DFT results

DFT-LDA predicts that $\mathrm{Hf_{Ti}}^{0}$ (site 1 of 2) in monoclinic HfZrTi$_{4}$N$_{6}$ in C2/m (24-atom supercell) has a density of states within about 0.4 eV of the Fermi level of 0.375 states/eV per atom.
r2SCAN meta-GGA gives orthorhombic IrCu$_{5}$Al$_{6}$ in Pmmm a density of states within about 0.4 eV of the Fermi level of 0.217 states/eV per atom.
PBE+D3(BJ) gives hexagonal ordered Ta$_{0.5}$Nb$_{0.5}$SSe in P$\bar{6}$m2 (remark: doubtful) a density of states within about 0.4 eV of the Fermi level of 0.669 states/eV per atom.
DFT-LDA gives fluorite-type Al$_{2}$Cu in Fm$\bar{3}$m a density of states within about 0.4 eV of the Fermi level of 0.274 states/eV per atom.
DFT (PBEsol) gives a neutral C vacancy (site 1 of 3) in Zr2W2C3 in R3m (28-atom cell) a density of states within about 0.4 eV of the Fermi level of 0.385 states/eV per atom.
DFT (PBEsol) gives rhombohedral ordered Sn$_{1.5}$Ge$_{1.5}$C in R3m a density of states within about 0.4 eV of the Fermi level of 0.455 states/eV per atom.
DFT (PBEsol) predicts that $\mathrm{v_{Ru}}^{0}$ in orthorhombic ruthenium diboride (24-atom supercell) has a density of states within about 0.4 eV of the Fermi level of 0.264 states/eV per atom.
DFT-LDA predicts that A15 Nb$_{3}$Ga in Pm$\bar{3}$n has a density of states within about 0.4 eV of the Fermi level of 1.305 states/eV per atom.
WC predicts that a sheet of TaNbCS$_{2}$ has a density of states within about 0.4 eV of the Fermi level of 0.281 states/eV per atom.
DFT (PBEsol) predicts that Ni substituting for Fe in Co2FeSi in Fm-3m (1 in 8) (remark: doubtful) has a density of states within about 0.4 eV of the Fermi level of 0.801 states/eV per atom and a spin polarisation near the Fermi level of -44.54 %.
DFT (PBE) predicts that hexagonal Ti$_{5}$Ge$_{3}$ in P6$_{3}$/mcm has a density of states within about 0.4 eV of the Fermi level of 0.733 states/eV per atom.
DFT (PBE) gives As substituting for Si in Li2Si in R-3m (1 in 8) a density of states within about 0.4 eV of the Fermi level of 0.196 states/eV per atom.
DFT (PBE) gives SrZrNi4P4 in C2/m a density of states within about 0.4 eV of the Fermi level of 0.363 states/eV per atom.
r2SCAN meta-GGA gives orthorhombic Pd$_{4}$Pt$_{2}$Ge$_{3}$ in Amm2 a density of states within about 0.4 eV of the Fermi level of 0.225 states/eV per atom and an energy of mixing from Pt2Ge and Pd2Ge in the P-62m structure of -40.04 meV/atom.
DFT (PBEsol) gives C substituting for N (next to 4 Hf and 2 Zr) in HfZrN2 in Pmma (1 in 16) a density of states within about 0.4 eV of the Fermi level of 0.248 states/eV per atom.
rVV10 gives rhombohedral Ta$_{3}$CN$_{2}$ in R32 a density of states within about 0.4 eV of the Fermi level of 0.446 states/eV per atom and a highest zone-centre vibration of the computed cell of 610.6 cm⁻¹.
PBE+SOC predicts that $\mathrm{Pb_{Cd}}$ (next to 8 Cd and 2 Sb) in tetragonal Cd$_{6}$SnSb in P4/mmm (dopant: Pb, 16.7%) has a density of states within about 0.4 eV of the Fermi level of 0.441 states/eV per atom.
DFT (PBE) predicts that TiWCN in P3m1 has a density of states within about 0.4 eV of the Fermi level of 0.312 states/eV per atom, a spin polarisation near the Fermi level of -6.22 % and a largest spin moment on one atom of 0.579 μB.
AM05 predicts that $\mathrm{Co_{Ni}}^{0}$ in rhombohedral CoNiSi$_{4}$ in R$\bar{3}$m (24-atom supercell) has a density of states within about 0.4 eV of the Fermi level of 0.229 states/eV per atom.
DFT (PBEsol) predicts that BaMn2As2 in I4/mmm (remark: not the ground state) has a density of states within about 0.4 eV of the Fermi level of 0.747 states/eV per atom, a spin polarisation near the Fermi level of -17.42 % and a largest spin moment on one atom of 2.091 μB. Measurements on it find an ordered moment of 3.88 μB (tetragonal ThCr2Si2-type, for Mn, 10 K, neutron powder diffraction).
DFT (PBE) gives $\mathrm{v_{O}}^{0}$ (6-fold site) in tetragonal Sr$_{2}$RuNbO$_{6}$ in I4/m (30-atom supercell) a density of states within about 0.4 eV of the Fermi level of 0.317 states/eV per atom, a spin polarisation near the Fermi level of -64.89 %, a net spin moment of the cell of 2.995 μB and a largest spin moment on one atom of 1.188 μB.
DFT (PBE) gives $\mathrm{Cd_{Zn}}$ in tetragonal ZnIn$_{2}$ in I4/mcm (dopant: Cd, 25%) a density of states within about 0.4 eV of the Fermi level of 0.391 states/eV per atom.
DFT (PBEsol) predicts that cubic NaBi$_{3}$ in Pm$\bar{3}$m has a density of states within about 0.4 eV of the Fermi level of 0.537 states/eV per atom.
r2SCAN meta-GGA gives L12 AuCu$_{3}$ in Pm$\bar{3}$m a density of states within about 0.4 eV of the Fermi level of 0.277 states/eV per atom.